At the HSE06 level, barium pyrocarbonate [Pc] shows a volume per atom of 15 Å^3/atom.

At the r²SCAN+rVV10 level, InSbS [Pnma] shows a volume per atom of 28 Å^3/atom.

According to r2SCAN, TiMnB₄ [P6/mmm] has a volume per atom of 8 Å^3/atom.

According to PBEsol, LuBiCl6 [R3] has a volume per atom of 33 Å^3/atom.

According to r2SCAN, NaBa₂Cu₃S₅ [C2/m] has a volume per atom of 21 Å^3/atom. Experiment gives it a volume of 21.35 Å³/atom (293 K, diffraction).

At the r2SCAN level, RhGa₆ [Ccce] shows a volume per atom of 17 Å^3/atom.

At the r²SCAN+rVV10 level, (OF₂)(PF₅) [Amm2] shows a volume per atom of 15 Å^3/atom.

At the r2SCAN level, MgHfZr [I4mm] shows a volume per atom of 23 Å^3/atom.